DFT results

La3GeSe2 (space group Immm) by r2SCAN => lattice constant a 4.380 angstrom, lattice parameter b 6.158 angstrom, unit-cell parameter c 13.12 angstrom
Ta4N5 (space group I4/m) by r2SCAN => lattice constant a 6.877 angstrom, unit-cell parameter c 4.268 angstrom [measured: a = 6.835, c = 4.272 Å]